Computed values

crystal, space group, case, lab value, theory, remark, result
Mg17La2, P63/mmc, -3% biaxial strain in the (11-20) plane, unstrained Mg17La2 (P63/mmc): volume 25.05 Å³/atom (diffraction), DFT-PBE, -, volume 24 Å³/atom
BVC2, "P63mc, #186", -, -, PET-OMat-S (machine-learned potential), -, volume 9 Å³/atom
thallium tetrafluoroaluminate, "I4/mcm, #140", -, volume 14.11 Å³/atom (diffraction), DFT-PBEsol, -, volume 14 Å³/atom
ZrMoS4, "P-6m2, #187", -, -, DFT (LDA), doubtful: it includes the strain energy of another functional's geometry, formation energy per atom -1.2 eV/atom